Cs2Pb2Cl3Br3 in P-4m2, at 2 GPa by DFT-HSE06 => theoretical minimum direct energy gap 1.978 eV [measured: CsPbBr1.5Cl1.5 (alloy, Pnma) at ambient pressure: band gap 2.6 eV (diffuse reflectance)]
orthorhombic FeCoPtNi in #47 by DFT-PBEsol => N(E) within ~0.2 eV of E$_{F}$ 0.730 states/eV per atom, near-E$_{F}$ spin polarization -41.73 %, max. atomic spin moment m$_{s}$ 2.833 Bohr magnetons
tetragonal CuZnS$_{2}$ in #115 by PBE+D3(BJ) => cell volume per atom 18.3 Å³ per atom
ZrSnSe$_{4}$, ultrathin sheet by DFT (LDA) => workfunction 6.02 eV
orthorhombic Pb$_{3}$Hg$_{3}$STe$_{5}$ in #47 by DFT-r2SCAN => cell volume per atom 30.4 Å³ per atom
monoclinic ordered W$_{0.5}$Mo$_{0.5}$Si$_{2}$ in #12, ε$_{biax}$ = +0.75% in the (001) plane by MACE-MPA-0 (machine-learned potential) => strain energy 2.657 meV/atom, mean in-plane stress σ$_{∥}$ (positive = tensile) 4.168 GPa
hexagonal ordered W$_{0.75}$Mo$_{0.25}$Se$_{2}$ in #187, -3% equibiaxial strain in (0001), other strain components zero by MACE-MPA-0+D3(BJ) (machine-learned potential) => strain energy 28.32 meV/atom, mean in-plane stress σ$_{∥}$ (positive = tensile) -7.881 GPa
tetragonal BeZn$_{4}$Se$_{5}$ in #119 by PET-OMAD-S (machine-learned potential) => cell volume per atom 21.2 Å³ per atom
cubic VCoSi in #216 by AM05 => elastic tensor component C$_{44}$ 109.3 GPa
tetragonal Mg$_{2}$CdZnSe$_{4}$ in #123 by SevenNet-l3i5 (machine-learned potential) => G$_{H}$ 30.35 GPa, Young's modulus (Voigt–Reuss–Hill average) 78.90 GPa, elastic tensor component C$_{11}$ 104.4 GPa, elastic tensor component C$_{12}$ 47.51 GPa, elastic tensor component C$_{13}$ 45.69 GPa, elastic tensor component C$_{33}$ 105.3 GPa
orthorhombic Al$_{5}$B$_{2}$P$_{7}$ in #44 by mBJ => conduction-band effective mass 0.40 mₑ
monoclinic Pb$_{2}$OF$_{2}$ in #12 by HSE06@PBE => theoretical E$_{g}$ 3.70 eV
hexagonal TiSiC$_{2}$ in #186 by DFT-PBEsol => cell volume per atom 11.6 Å³ per atom
monoclinic Cd$_{4}$S$_{2}$SeTe in #8 by DFT-PBE => theoretical E$_{g}$ 0.64 eV
orthorhombic Ca$_{2}$MgZnN$_{2}$I$_{2}$ in #35, at the lattice parameters of Ca$_{2}$MgCdN$_{2}$I$_{2}$ by WC => theoretical E$_{g}$ 0.44 eV
rhombohedral Cd$_{7}$S$_{6}$Se in #160, ε$_{biax}$ = -0.5% in the (0001) plane by DFT-PBE => directionally averaged hole effective mass (harmonic mean) 0.367 mₑ, strain energy 0.539 meV/atom, mean in-plane stress σ$_{∥}$ (positive = tensile) -0.461 GPa
tetragonal ordered SnS$_{0.25}$Se$_{0.75}$ in #123 by DFT-PBEsol => crystal density 6.038 g/cm³, mean NN distance 2.915 angstrom, cell length a 4.167 angstrom, c 11.78 angstrom, average Sn-site bond length (6 nearest neighbors) 2.946 angstrom
trigonal ordered In$_{0.5}$Al$_{0.5}$Sb in #156 by PBE+D3(BJ) => elastic tensor component C$_{33}$ 97.89 GPa, elastic tensor component C$_{44}$ 19.01 GPa, Hill-averaged Poisson ratio 0.284, empirically predicted hardness H$_{V}$ 3.590 GPa, aggregate compressional wave velocity V$_{P}$ 3.979 km s⁻¹, transverse wave speed c$_{T}$ in a polycrystalline solid 2.186 km s⁻¹
rhombohedral GeSb$_{2}$SeTe$_{3}$ in #160, [0001] axis strained uniaxially by -2.4% by DFT-PBEsol => cell length a 4.215 angstrom, c 37.50 angstrom, crystal density 6.718 g/cm³, mean NN distance 2.919 angstrom, d$_{min}$(Sb–first shell) 2.846 angstrom, d$_{max}$ from Sb to its first coordination shell 3.098 angstrom
tetragonal ordered Hf$_{0.5}$Zr$_{0.5}$O$_{2}$ in #125, at the lattice parameters of HfTiO$_{4}$ by DFT-r2SCAN => mean NN distance 2.060 angstrom, average Zr-site bond length (4 nearest neighbors) 2.042 angstrom
trigonal IrCo$_{2}$Si$_{6}$ in #164 by SevenNet-l3i5 (machine-learned potential) (remark: without LO-TO splitting) => maximum zone-center phonon frequency (no LO-TO splitting) 398 1/cm
cubic Zn$_{4}$GeBr$_{4}$ in #215 by PET-OMat-S (machine-learned potential) (remark: without LO-TO splitting) => maximum zone-center phonon frequency (no LO-TO splitting) 198 1/cm
monoclinic FeBiSb in #14 by DFT-PBE => cell length a 6.787 angstrom, b lattice parameter 6.648 angstrom, c 6.790 angstrom, interaxial angle β in the conventional cell 119.0 degrees
beta-gallium monosulfide in #194, ε$_{biax}$ = +3% in the (0001) plane by vdW-DF-C09 => cell volume per atom 22.5 Å³ per atom [measured: unstrained GaS (P63/mmc): volume 21.57 Å³/atom (diffraction)]